First-principles data

## MnFeSb (P4/nmm, no. 129)
PBE results
mean atomic volume: 16.2 Å³ per atom

## La2ZnSiO6 (P4/mmm, no. 123)
PBEsol results
mean atomic volume: 11.2 Å³ per atom

## Ni4TiSiO8 (F-43m, no. 216), ε_[001] = +1.6%, uniaxial
SevenNet-l3i5 (machine-learned potential) results
mean atomic volume: 10.2 Å³ per atom

## CuAu-I GaAlAs2, (001) in-plane biaxial strain of -0.5%
PBE results
mean atomic volume: 23.5 Å³ per atom

## magnesium silicon arsenide (Pna21, no. 33)
PET-OMat-S (machine-learned potential) results
mean atomic volume: 24.2 Å³ per atom

## AlBN2 (P-6m2, no. 187), at a pressure of 1.5 GPa
PBE+D3 results
mean atomic volume: 11.8 Å³ per atom

## Pb2ZnS2Se (P3m1)
LDA results
mean atomic volume: 22.5 Å³ per atom

## TaNbSSe3 (P3m1, no. 156)
PBE+D3(BJ) results
mean atomic volume: 20.8 Å³ per atom

## Al2PAs (R3m)
PBE results
mean atomic volume: 22.2 Å³ per atom

## BaSrF4 (P4/mmm), +1% biaxial strain in the (100) plane
PBE results
mean atomic volume: 18.8 Å³ per atom

## RbAuSe (Cmcm, no. 63)
PBE results
mean atomic volume: 35.5 Å³ per atom
measured: volume 31.76 Å³/atom (diffraction)

## SnGeSiSe6 (P2, no. 3), (100) in-plane biaxial strain of +0.8%
PBEsol results
mean atomic volume: 35.5 Å³ per atom

## TiTaRu2Si4 (P2/m)
PBE results
mean atomic volume: 14.5 Å³ per atom

## Au3Pd (Pmmn)
r²SCAN results
mean atomic volume: 16.9 Å³ per atom

## Co2GeSi (P21)
PET-OMat-S (machine-learned potential) results
mean atomic volume: 11.7 Å³ per atom

## Sb8Se3Te (P3m1, no. 156), (0001) in-plane biaxial strain of -2.4%
r²SCAN results
mean atomic volume: 29.5 Å³ per atom

## BST50 (P4/mmm, no. 123), (110) in-plane biaxial strain of -2%
rigid-ion Morse (force field) results
mean atomic volume: 12.1 Å³ per atom

## YGaAl2N4 (P3m1, no. 156)
MACE-MPA-0 (machine-learned potential) results
mean atomic volume: 12.7 Å³ per atom

## Ba2PbSnO6 (P4/mmm, no. 123)
PBE results
mean atomic volume: 15.6 Å³ per atom

## Cu2AlGaO4 (P-3m1, no. 164)
PBE results
mean atomic volume: 10.8 Å³ per atom

## GeSb2Se4 (I-4m2, no. 119), at a pressure of 3 GPa
PBEsol results
mean atomic volume: 24.2 Å³ per atom

## Ni2Cu3Al3 (C2/m, no. 12), (010) in-plane biaxial strain of +3%
EAM (force field) results
mean atomic volume: 13.9 Å³ per atom

## Ge4S5Se2Te (Cm, no. 8)
PET-OMat-S (machine-learned potential) results
mean atomic volume: 22.2 Å³ per atom

## K3Cu2NiF9 (P4/mmm)
PBE+U results
mean atomic volume: 13.6 Å³ per atom

## Ti7CN6 (R-3m, no. 166)
PBE results
mean atomic volume: 9.7 Å³ per atom

## PdNi2ZnSb4 (P2/m, no. 10), (100) in-plane biaxial strain of -1.5%
PBE results
mean atomic volume: 19.5 Å³ per atom

## TiSi7C8 (P3m1, no. 156), (0001) in-plane biaxial strain of -4.5%
PET-OMat-S (machine-learned potential) results
mean atomic volume: 10.0 Å³ per atom

## beta1-NiZn
PBE results
mean atomic volume: 12.1 Å³ per atom
measured: volume 12.19 Å³/atom (diffraction)

## scheelite-type AgTcO4 (I41/a), +3% uniaxial strain along [001]
r²SCAN results
mean atomic volume: 13.6 Å³ per atom
measured: unstrained AgTcO4 (I41/a): volume 13.84 Å³/atom (100 K, diffraction)

## SrAu5 (P6/mmm, no. 191)
PET-OMAD-S (machine-learned potential) results
mean atomic volume: 20.6 Å³ per atom
measured: volume 21.10 Å³/atom (diffraction)

## FePtPdNi (P2/m, no. 10)
PBEsol results
mean atomic volume: 13.1 Å³ per atom

## Mg4SnSiO8 (P2/m, no. 10), at a pressure of 12 GPa
PBE results
mean atomic volume: 9.5 Å³ per atom